Computed values

K3Rb3OS2 [Fmm2]; DFT-HSE06 (remark: without LO-TO splitting); highest Γ-point phonon frequency: 362 cm-1
AgSr2As [Fm-3m]; r2SCAN+D3(BJ); V/N: 27.4 Å3/atom
Ge4SnSSe4 [R3m], +0.75% uniaxial strain along [1-100]; DFT-PBEsol; V/N: 22.3 Å3/atom
Sn2ZrS5Se [P3m1]; r2SCAN+D3(BJ) (remark: without LO-TO splitting); highest Γ-point phonon frequency: 358 cm-1
GaAl3AsBi3 [P3m1]; DFT-r2SCAN; crystal density: 5.930 g/cm^3; nearest-neighbor distance averaged over all atoms: 2.642 Å; cell length a: 4.372 Å; c-axis length: 14.42 Å; average distance from the Bi site to its 4 nearest neighbors: 2.722 Å
Mo5Ir [Cmmm]; DFT-PBEsol (remark: without LO-TO splitting); highest Γ-point phonon frequency: 243 cm-1
Al3W3Nb2TaTi3 [Cmm2]; HSE12s+SOC; calculated bandgap energy: 0.00 eV
ordered BeSe0.25Te0.75 [P-4m2]; PET-OMAD-S (machine-learned potential); formation enthalpy: -0.44 eV/atom
Zr2TiSn [P4/mmm]; SevenNet-l3i5 (machine-learned potential); largest normal-mode wavenumber at the simulation cell's Brillouin-zone center: 168.4 cm-1
CaSc2ZrO6 [R3]; DFT-PBEsol; lowest Γ-point phonon frequency excluding acoustic modes (imaginary reported as negative): 172.7 cm-1; average ε∞: 4.558; zero-frequency electronic refractive index (directional average): 2.135; optical birefringence (extraordinary minus ordinary): -0.073
W [Pm-3n], -0.5% uniaxial strain along [110]; DFT-r2SCAN; lowest Γ-point phonon frequency excluding acoustic modes (imaginary reported as negative): 100.6 cm-1
SiC [P-6m2], -1% uniaxial strain along [0001]; r2SCAN+rVV10; mean ε_trans: 0.003 %
2H-MoTe2, +1% uniaxial strain along [11-20]; rev-vdW-DF2; V/N: 25.8 Å3/atom; vs experiment: unstrained MoTe2 (P63/mmc): volume 24.96 Å³/atom (diffraction)
beta-MoZnO4, -4.5% biaxial strain in the (100) plane, other dimensions held; DFT-HSE06; calculated smallest direct gap: 3.789 eV; elastic strain energy: 50.88 meV atom⁻¹; half-trace of the in-plane stress tensor (compression negative): -18.40 GPa; vs experiment: unstrained MoZnO4 (wolframite, P2/c): band gap 3.22 eV
SnRhSr [P4/nmm]; DFT-PBEsol; second-order elastic constant C44: 23.41 GPa; Drude plasma energy ħω_p averaged over directions: 3.411 eV; intraband plasma frequency ωp (E ∥ ab): 3.463 eV; intraband plasma frequency ωp (E ∥ c): 3.304 eV; product of resistivity and electron mean free path, averaged over directions: 18.61 10⁻¹⁶ Ω m²; resistivity–mean free path product in the basal plane: 17.39 10⁻¹⁶ Ω m²
Cu5Ge [R32]; WC; near-Fermi-level density of states (DOS, window half-width ≈ 0.2 eV): 0.281 states/eV per atom
InAuCs2H6 [Cm]; PET-OMat-S (machine-learned potential); V/N: 23.5 Å3/atom
LaPdGaAl [R3m]; optB88-vdW; V/N: 21.8 Å3/atom
double perovskite La2MgGeO6, at 10 GPa; G0W0+BSE; index of refraction n at a wavelength of 589 nm accounting for electron-hole attraction: 2.077
Ba2In3Si [Amm2]; DFT-r2SCAN; calculated bandgap energy: 0.00 eV
CdMg5O6 [Amm2]; DFT-PBEsol; formation enthalpy: -2.43 eV/atom
LaYO2H2 [P-4m2], 2 + 2 superlattice; SG4; V/N: 13.3 Å3/atom
Ga4NP2Sb [Pmm2]; rev-vdW-DF2; V/N: 19.9 Å3/atom
NiZn3 [I4/mmm]; MACE-MPA-0 (machine-learned potential); V/N: 13.1 Å3/atom